DFT results

Within r²SCAN, orthorhombic BaCuZn2 (Cmcm, orthorhombic) ((100) biaxial strain, ε∥ = +3%, ε⊥ = 0) is found to have a mean in-plane stress, positive in tension of 2.678 GPa.
Cu9Cd2Ge (P4/mmm) was studied in MACE-MPA-0 (machine-learned potential), where its bulk modulus equals 113 GPa.
hexagonal LaCuPb (P63mc, hexagonal) (under biaxial strain of +0.75% in the (10-10) plane) was studied in r²SCAN, where its lattice constant c equals 8.049 Å, its density equals 8.826 g/cm³, its mean distance to the nearest neighbour equals 2.885 Å, its shortest distance from Cu to its first shell of neighbours equals 2.762 Å, its longest distance from Cu to its first shell of neighbours equals 3.453 Å and its strain normal to the (10-10) plane equals -0.558 %.
Within r2SCAN+D3(BJ), trigonal Nb3S5Se (P3m1, trigonal) is found to have a computed band gap of 0.00 eV.
monoclinic Hf2W (C2/m, monoclinic) was studied in PET-OMat-S (machine-learned potential), where its bulk modulus equals 128 GPa.
Within HSE06, orthorhombic ZnGaF5 (Immm, orthorhombic) is found to have a computed smallest direct gap of 6.723 eV.
Within r²SCAN, orthorhombic Ca2Bi2S7 (Imma, orthorhombic) is found to have a density of 4.321 g/cm³, a mean distance to the nearest neighbour of 2.614 Å, a lattice constant a of 10.38 Å, a lattice constant b of 10.67 Å, a lattice constant c of 10.03 Å and a mean distance from the Ca site to its 8 nearest neighbours of 2.975 Å.
Within PBEsol, hexagonal Nb6FeSn2 (P-62m, hexagonal) is found to have a volume of 17.8 Å³/atom.
monoclinic MoO2 (C2/m, monoclinic) was studied in PBEsol+DMFT, where its computed band gap equals 0.00 eV.
Within MACE-MPA-0 (machine-learned potential), YBi2Cu3O6 (C2/m) is found to have a volume of 16.8 Å³/atom.
trigonal CsMnVF6 (P-31m, trigonal) was studied in LDA, where its density of states within about 0.4 eV of the Fermi level equals 0.517 states/eV per atom, its spin polarisation near the Fermi level equals 100 % and its largest spin moment on one atom equals 4.210 μB.
Within SevenNet-0 (machine-learned potential), hexagonal LaPt2Ga (P63/mmc, hexagonal) is found to have a formation energy of -1.03 eV/atom.
Within r2SCAN+D3(BJ), CH6BF4N3 (R3m) is found to have a volume of 8.8 Å³/atom. In the lab, CH6BF4N3 (R3m) shows a volume of 9.73 Å³/atom (diffraction).
Within PET-OMat-S (machine-learned potential), orthorhombic Mo2IrCo5 (Amm2, orthorhombic) is found to have a lowest optical phonon at the zone centre (negative if imaginary) of 113.7 cm⁻¹.
Within TASK, trigonal W3S2Se2Te2 (P3m1, trigonal) is found to have a mean electron effective mass of 0.65 m_e.
Cd3Hg3TeS3Se2 (Cm) was studied in HSE06, where its computed smallest direct gap equals 0.483 eV.
Within r²SCAN, Cd5Al2 (C2/c) (on the lattice of Ag5Al2) is found to have a computed band gap of 0.00 eV.
NiOF3 (C2/m) (-2.4% uniaxial strain along [010], other dimensions held) was studied in HSE06 (remark: doubtful: the run may have ended in a false, metastable or unconverged electronic or spin state), where its net magnetic moment equals 0.40 μB/atom.
Within HSE06, Cs2NaRhF6 (Fm-3m) is found to have a density of 4.932 g/cm³, a mean distance to the nearest neighbour of 2.260 Å, a lattice constant a of 8.798 Å and a mean distance from the Na site to its 6 nearest neighbours of 2.404 Å.
hexagonal ScNi5 (P6/mmm, hexagonal) ([1-100]–[11-20] shear strain: +6.75%) was studied in LDA, where its net magnetic moment equals 0.24 μB/atom.
monoclinic PdGaF6 (C2/m, monoclinic) was studied in r2SCAN+rVV10 (remark: doubtful: the average over energy may be far from the value at the Fermi level itself, and can even change the other way), where its density of states within about 0.2 eV of the Fermi level equals 0.659 states/eV per atom.
Within PBEsol, triclinic Co2PdPtNi5 (P-1, triclinic) (P-1 chemical order, 0% hetero-pairs) (remark: doubtful: it relaxed to a cell whose proportions differ from the given one's by over 8%) is found to have a volume of 11.5 Å³/atom.
Within r²SCAN, rhombohedral FeCo (R-3m, rhombohedral) (using the FePt cell parameters) is found to have a net magnetic moment of 2.49 μB/atom. When unstrained FeCo (CsCl type (B2), Pm-3m) is measured, the saturation moment per atom is 2.35 μB (atomically ordered).
hexagonal InP (P63/mmc, hexagonal) was studied in SevenNet-l3i5 (machine-learned potential), where its bulk modulus equals 68 GPa. In experiments on InP (zincblende, F-43m), the bulk modulus is 71.1 GPa (ultrasonic).
monoclinic PbSnO3 (C2/m, monoclinic) was studied in r2SCAN+rVV10, where its lattice constant a equals 14.23 Å, its lattice constant b equals 3.249 Å, its lattice constant c equals 7.558 Å, its density equals 8.166 g/cm³, its mean distance to the nearest neighbour equals 2.097 Å and its β of the conventional cell equals 119.5 °. As measured, PbSnO3 (phase not stated) has a density of 8.1 g/cm³.
Within r2SCAN+D3(BJ), monoclinic C5H8F4N2O (C2/c, monoclinic) (under 2 GPa) is found to have a lattice constant a of 9.726 Å, a lattice constant b of 10.30 Å, a lattice constant c of 6.550 Å, a density of 1.992 g/cm³, a mean distance to the nearest neighbour of 1.226 Å and a shortest distance from C to its first shell of neighbours of 1.088 Å. When C5H8F4N2O (C2/c) is measured, a = 10.33, b = 10.607, c = 6.864 Å (93 K, on the paper's own axes).
tetragonal VNbMoRu3 (P4mm, tetragonal) was studied in r²SCAN, where its density of states within about 0.2 eV of the Fermi level equals 0.896 states/eV per atom.
Within PET-OMat-S (machine-learned potential), tetragonal Sc5PdAl4 (P4/mmm, tetragonal) (using the Sc5PdGa4 cell parameters) is found to have a shear modulus (Hill average) of 39.62 GPa, a Young's modulus (Hill average) of 103.0 GPa, an elastic constant C11 of 109.6 GPa, an elastic constant C12 of 78.30 GPa, an elastic constant C13 of 77.05 GPa and an elastic constant C33 of 94.01 GPa.
In2SiO5 (Pnma) was studied in MACE-MPA-0 (machine-learned potential), where its formation energy equals -2.15 eV/atom.
Within LDA, orthorhombic Cu2BiSbS2F4 (Amm2, orthorhombic) is found to have a computed band gap of 1.86 eV.
tetragonal Cu2FeSnS4 (I-42m, tetragonal) was studied in WC (remark: not the ground state), where its net magnetic moment equals 0.46 μB/atom.
Ti2AsPSe8 (C2/m) (-2.4% biaxial strain in the (001) plane) was studied in r2SCAN+D3(BJ), where its volume equals 21.5 Å³/atom.